Computed values

Calculations on diiron arsenide (P4/nmm) with DFT (LDA) yield a density of states within about 0.4 eV of the Fermi level of 1.166 states/eV per atom, a spin polarisation near the Fermi level of -31.07 % and a largest spin moment on one atom of 2.462 μB. In experiments on it, the ordered moment is 1.28 μB (for Fe, neutron diffraction).
Calculations on PdC₂ (Pa3̄) (fixed PdN₂ cell) with DFT-r2SCAN yield a density of states within about 0.4 eV of the Fermi level of 0.326 states/eV per atom.
With DFT-r2SCAN, we obtain for SnGe₇Pb₄ (P3m1) (remark: doubtful) a density of states within about 0.4 eV of the Fermi level of 0.229 states/eV per atom.
Calculations on Mg₂CdNd (Fm3̄m) with DFT-HSE06 (remark: doubtful: the run may have ended in a false, metastable or unconverged electronic or spin state) yield a density of states within about 0.4 eV of the Fermi level of 1.185 states/eV per atom, a spin polarisation near the Fermi level of 67.77 % and a largest spin moment on one atom of 3.732 μB.